| compound | symmetry | system | lab value | functional | result |
|---|---|---|---|---|---|
| ZrBr4 | P2/c | - | ZrBr4 (Pa-3): density = 3.98 g/cm³ | r²SCAN+D3(BJ) | unit-cell parameter a 6.702 Å; length of lattice vector b 7.803 Å; lattice parameter c 6.565 Å; calculated density 4.198 g/cm^3; nearest-neighbor distance averaged over all atoms 2.550 Å; lattice parameter β (conventional cell) 108.8 deg |
| Fe2CeCaO6 | R32 | - | - | GGA-PBEsol | unit-cell parameter a 5.377 Å; lattice parameter c 12.74 Å; calculated density 6.056 g/cm^3; nearest-neighbor distance averaged over all atoms 1.994 Å; shortest bond length from O to its first coordination sphere 1.908 Å; maximum distance from O to its first-shell neighbors 1.935 Å |
| ZnCu2Ni | P4/mmm | at a pressure of 6 GPa | ZnCu2Ni (P4/mmm) at ambient pressure: a = 3.635, c = 3.635 Å (diffraction) | GGA-PBEsol | unit-cell parameter a 3.504 Å; lattice parameter c 3.606 Å; calculated density 9.422 g/cm^3; nearest-neighbor distance averaged over all atoms 2.478 Å; shortest bond length from Zn to its first coordination sphere 2.478 Å; maximum distance from Zn to its first-shell neighbors 2.514 Å |
| Ta5TiC3Si3 | Cm | - | - | GGA-PBEsol | unit-cell parameter a 19.34 Å; length of lattice vector b 3.129 Å; lattice parameter c 5.534 Å; calculated density 10.91 g/cm^3; nearest-neighbor distance averaged over all atoms 2.236 Å; lattice parameter β (conventional cell) 102.9 deg |